[r2SCAN] PbSb2O6-type MnSb2O6, neutral Mn self-interstitial, 27-atom host supercell: maximum host-atom displacement = 1.598 Å
[SCAN+rVV10] NbSn2PtTe7Se [Pm]: formation energy per atom = -0.24 eV/atom
[HSE06] Zr2Mo3Ge4(0 1 0) [P2_1/c], thickness t = 10.2 Å: computed band gap = 0.00 eV
[SOGGA] Pt2AuTe3(0001) [P-3m1], thickness t = 15.3 Å: electronic DOS in a window of about ±0.2 eV centered on the Fermi energy = 0.342 states/eV per atom
[PBEsol] LaScTl2Se4 [P2/m], neutral Se vacancy (next to 1 La, 2 Sc and 3 Tl), 32-atom cell, from the pure elements: formation energy E_f = 3.35 eV
[r2SCAN] PbCdZn6Se8 [P-42m], neutral Se vacancy (4-fold site), 32-atom cell, from the pure elements: formation energy E_f = 3.10 eV
[PET-OMat-S (machine-learned potential)] Sr3RuC4 [C2/m], (010) surface, 9.4 Å film: E_surf = 0.84 J/m²
[r2SCAN+rVV10] SrCaIr2Si2 [P4mm], Co incorporated on the Ir sublattice, 1 in every 8 substituted (remark: doubtful: it includes the strain energy of another functional's geometry): substitution energy E_sub = 1.12 eV
[rev-vdW-DF2] CuO [P4/nmm]: volume per atom = 11.8 Å^3/atom; vs measured: CuO (C2/c): volume = 10.13 Å³/atom (diffraction)
[HSE06] chalcopyrite CuGaS2, P incorporated on the Ga sublattice, 1 in every 8 substituted (remark: doubtful: it includes the strain energy of another functional's geometry): substitution energy E_sub = 3.59 eV
[PBEsol] Ca, (0001) slab, roughly 13 Å in thickness, outermost Ca sites occupied by La: average nearest-neighbor distance = 3.740 Å, thickness between the outermost atoms = 9.245 Å, substituent–host nearest-neighbor distance in the film = 3.740 Å
[HSE06] HfNi2B2 [I4/mmm] (remark: doubtful: it includes the strain energy of another functional's geometry): formation energy per atom = -0.62 eV/atom
[r2SCAN] Cd2STe [I-42d]: electron band mass = 0.11 m₀
[r2SCAN+D3(BJ)] MnV2S6 [C2/m], two-dimensional crystal, thickness 1 layer: electronic DOS in a window of about ±0.2 eV centered on the Fermi energy = 0.418 states/eV per atom, spin polarization ratio near the Fermi energy = 42.44 %, maximum site-projected spin moment = 3.147 μ_B
[SCAN+rVV10] Na2Li2ZrO4 [C2/m], neutral Li self-interstitial, 27-atom cell, chemical potentials of the pure elements (remark: doubtful: it includes the strain energy of another functional's geometry): formation energy E_f = 1.47 eV
[PBEsol] Al5AsSb4 [I-4], P incorporated on the Sb sublattice, 1 in every 16 substituted: substitution energy E_sub = -0.65 eV